Computed values

When the strontium gallium aluminum sulfide SrGaAlS₄ (P4/nbm) is calculated with DFT (r2SCAN), the hole mass (harmonic mean over directions) is 0.905 m_e. When the aluminum bismuth vanadium oxide AlBiV₂O₈ (P1̄) is calculated with LAK (remark: doubtful), the hole mass (harmonic mean over directions) is 1.543 m_e. We ran r2SCAN+D3(BJ) on ordered Bi₂S₀.₅Te₀.₅Se₂ (Cm) and found that its hole mass (harmonic mean over directions) is 0.263 m_e and its energy of mixing from Bi4STe5 and Bi4SSe5 in the Cm structure is -3.997 meV/atom. When CsAgTeCl₆ (P312) is calculated with DFT (PBEsol) (remark: doubtful), the hole mass (harmonic mean over directions) is 4.236 m_e. We ran rVV10 on ordered BiSbS₁.₅Se₁.₅ (Pmc2₁) and found that its hole mass (harmonic mean over directions) is 0.464 m_e. We ran rVV10 on Ga₆Te₄SeS (Cm) and found that its hole mass (harmonic mean over directions) is 0.317 m_e. We ran rVV10 on an isolated sheet of At₂Br (C2) (4L) and found that its hole mass (harmonic mean over directions) is 0.943 m_e. We ran DFT (LDA) on the tin mercury selenide SnHgSe₂ (R3m) and found that its hole mass (harmonic mean over directions) is 0.789 m_e, its shear modulus (Hill average) is 13.60 GPa, its Young's modulus (Hill average) is 33.57 GPa, its elastic constant C11 is 39.99 GPa and its elastic constant C12 is 12.39 GPa. When BaAg₂SiS₂Te₂ (C2) is calculated with DFT (r2SCAN), the hole mass (harmonic mean over directions) is 0.472 m_e. Experimentally, SnSe (Pnma) has a hole mass of 0.2 m_e (orthorhombic Pnma (layered, black-phosphorus-like), Shubnikov-de Haas oscillations). We ran MS2 on α-SnSe (Pnma) and found that its hole mass (harmonic mean over directions) is 0.304 m_e. We ran DFT (r2SCAN) on Bi2PbSnO6 (R3) and found that its hole mass (harmonic mean over directions) is 1.340 m_e. When the calcium silver sulfide CaAg₂S₂ (P3̄m1) is calculated with PBEsol+SOC, the hole mass (harmonic mean over directions) is 0.348 m_e. We ran DFT (r2SCAN) on Tl4InI5 (Immm) (remark: doubtful) and found that its hole mass (harmonic mean over directions) is 0.543 m_e. We ran HSE06+D3(BJ) on Al₂Se₂S₃ (C2/m) and found that its hole mass (harmonic mean over directions) is 0.355 m_e. In the lab, Ge (phase not stated) shows a hole mass of 0.34 m_e (20 to 300 K, average hole mass from electrical measurements). When lonsdaleite Ge is calculated with TASK, the hole mass (harmonic mean over directions) is 0.072 m_e. We ran DFT (PBEsol) on Au2SiO3 (Cc) (remark: doubtful) and found that its hole mass (harmonic mean over directions) is 1.454 m_e. When K4In3GaS8 (P1) is calculated with DFT (r2SCAN), the hole mass (harmonic mean over directions) is 1.131 m_e and the energy of mixing from KInS2 and KGaS2 in the Pna21 structure is 2.069 meV/atom. We ran r2SCAN+rVV10 on the beryllium telluride BeTe (F4̄3m) and found that its hole mass (harmonic mean over directions) is 0.282 m_e. We ran DFT (r2SCAN) on Tl2ZnSnSe4 (I-42m) and found that its hole mass (harmonic mean over directions) is 0.578 m_e. When Cu2SiSe3 (Cmc21) is calculated with DFT (r2SCAN), the hole mass (harmonic mean over directions) is 0.665 m_e. We ran r2SCAN+D3(BJ) on ScAsS₃ (P2₁/m) and found that its hole mass (harmonic mean over directions) is 0.704 m_e, its shear modulus (Hill average) is 21.08 GPa, its Young's modulus (Hill average) is 53.18 GPa and its Poisson's ratio (Hill average) is 0.261. We ran DFT (r2SCAN) on the lead cadmium selenide PbCd₃Se₄ (Cm) and found that its hole mass (harmonic mean over directions) is 0.735 m_e, its shear modulus (Hill average) is 9.09 GPa, its Young's modulus (Hill average) is 24.91 GPa, its Poisson's ratio (Hill average) is 0.370, its longitudinal speed of sound in a polycrystal is 2.695 km/s and its transverse speed of sound in a polycrystal is 1.224 km/s. When the calcium titanium tin oxide Ca₂Ti₂SnO₈ (C2/m) is calculated with vdW-DF2, the hole mass (harmonic mean over directions) is 2.561 m_e. When the beryllium zinc tin arsenide BeZnSn₂As₄ (I4̄2m) is calculated with DFT (r2SCAN), the hole mass (harmonic mean over directions) is 0.114 m_e.